{"compound": "ScV2B6", "space_group": "P6/mmm", "system": "P6/mmm order with 50% unlike pairs", "method": "DFT-PBEsol", "mean atomic volume [Å³/atom]": 8.3}
{"compound": "monoclinic In5Sn2", "space_group": "C2/m", "system": "+0.5% uniaxial strain parallel to [100]", "method": "DFT-PBEsol", "mean atomic volume [Å³/atom]": 25.7}
{"compound": "cubic Mg2GeSe4", "space_group": "Fd-3m", "system": "biaxially strained by -0.75% in the (001) plane", "method": "mBEEF", "mean atomic volume [Å³/atom]": 22.9}
{"compound": "cubic Ni3Si", "space_group": "Pm-3m", "system": "biaxially strained by +1% in the (110) plane", "method": "DFT-HSE06", "mean atomic volume [Å³/atom]": 10.5}
{"compound": "TaTiNbW4Cr", "space_group": "Cm", "method": "MACE-MPA-0 (machine-learned potential)", "mean atomic volume [Å³/atom]": 16.2}
{"compound": "Mg2Al2MnS6", "space_group": "C2/m", "method": "DFT-PBEsol", "mean atomic volume [Å³/atom]": 17.6}
{"compound": "tetragonal Ba3NdZn4", "space_group": "P4/mmm", "method": "SevenNet-0 (machine-learned potential)", "mean atomic volume [Å³/atom]": 31.9}
{"compound": "cubic Ti6PtIn", "space_group": "Pm-3", "method": "DFT-r2SCAN", "mean atomic volume [Å³/atom]": 16.8}
{"compound": "triclinic InAl2B2As5", "space_group": "P1", "system": "ordered Cm structure with 37% unlike-atom pairs", "method": "DFT-PBEsol", "mean atomic volume [Å³/atom]": 19.6}
{"compound": "T′-phase La2CuO4", "method": "DFT-PBEsol", "mean atomic volume [Å³/atom]": 14.0, "lab value": "La2CuO4 (Cmce): volume = 13.63 Å³/atom (diffraction)"}
{"compound": "Pt3O4", "space_group": "Pm-3n", "method": "DFT-PBEsol", "mean atomic volume [Å³/atom]": 12.4}
{"compound": "CdCu4O5", "space_group": "I4/mmm", "method": "DFT-PBEsol", "mean atomic volume [Å³/atom]": 10.1}
{"compound": "monoclinic Ti4PtS10", "space_group": "C2/m", "system": "biaxially strained by +2% in the (001) plane", "method": "r2SCAN+rVV10", "mean atomic volume [Å³/atom]": 19.8}
{"compound": "hexagonal W3Co2Al3", "space_group": "P-62m", "method": "DFT-PBEsol", "mean atomic volume [Å³/atom]": 14.1}
{"compound": "monoclinic C7H8Cl2O4", "space_group": "C2", "system": "pressure: 4 GPa", "method": "r2SCAN+D3(BJ)", "mean atomic volume [Å³/atom]": 9.2, "lab value": "C7H8Cl2O4 (C2) at ambient pressure: volume = 11.42 Å³/atom (100 K, diffraction)"}
{"compound": "cubic Cr4AgZnS8", "space_group": "F-43m", "method": "DFT-PBEsol", "mean atomic volume [Å³/atom]": 17.5}
{"compound": "trigonal ordered Si0.5Sn0.5", "space_group": "P3m1", "method": "DFT-r2SCAN", "mean atomic volume [Å³/atom]": 27.2}
{"compound": "Ir3In4", "space_group": "R-3m", "method": "PET-OMat-S (machine-learned potential)", "mean atomic volume [Å³/atom]": 19.1}
{"compound": "Ba2LuTaO6", "space_group": "P4/mmm", "method": "MACE-MPA-0 (machine-learned potential)", "mean atomic volume [Å³/atom]": 15.2}
{"compound": "Zr3TiS8", "space_group": "Cmmm", "method": "DFT-HSE06", "mean atomic volume [Å³/atom]": 22.2}
{"compound": "C12H12CrO6", "space_group": "R3", "system": "at 1 GPa", "method": "r2SCAN+rVV10", "mean atomic volume [Å³/atom]": 9.0, "lab value": "C12H12CrO6 (R3) at ambient pressure: volume = 10.30 Å³/atom (293 K, diffraction)"}
{"compound": "tetragonal AuSO4", "space_group": "I-4", "method": "AM05", "mean atomic volume [Å³/atom]": 13.7, "lab value": "AuSO4 (Pbca): volume = 14.71 Å³/atom (diffraction)"}
{"compound": "orthorhombic Cr2CN", "space_group": "Pmmn", "method": "OFR2", "mean atomic volume [Å³/atom]": 8.1}
{"compound": "trigonal ordered ZrS1.5Se0.25Te0.25", "space_group": "P3m1", "method": "r2SCAN+rVV10", "mean atomic volume [Å³/atom]": 24.2}
{"compound": "orthorhombic Hf2Ti2In", "space_group": "Pmmm", "system": "biaxially strained by -2% in the (001) plane", "method": "DFT-r2SCAN", "mean atomic volume [Å³/atom]": 19.7}
{"compound": "Sr2CoCuP2", "space_group": "P-6m2", "method": "DFT-PBEsol", "mean atomic volume [Å³/atom]": 19.5}
{"compound": "KBe2F5", "space_group": "C2", "system": "-0.5% uniaxial strain along [001]", "method": "DFT-r2SCAN", "mean atomic volume [Å³/atom]": 12.8}
{"compound": "orthorhombic MoCu3RuNi3", "space_group": "Amm2", "method": "SevenNet-0 (machine-learned potential)", "mean atomic volume [Å³/atom]": 12.3}
{"compound": "W3Si2", "space_group": "P4/mbm", "system": "+1% biaxial strain in the (001) plane", "method": "DFT-r2SCAN", "mean atomic volume [Å³/atom]": 14.4}
{"compound": "C15 NbCo2", "space_group": "Fd-3m", "method": "r2SCAN-L", "mean atomic volume [Å³/atom]": 12.5, "lab value": "volume = 12.95 Å³/atom (diffraction)"}
{"compound": "tetragonal IrRh6Zn", "space_group": "P4/mmm", "method": "DFT-HSE06", "mean atomic volume [Å³/atom]": 13.6}
{"compound": "orthorhombic ReMoSe4", "space_group": "Cmmm", "method": "DFT-r2SCAN", "mean atomic volume [Å³/atom]": 21.2}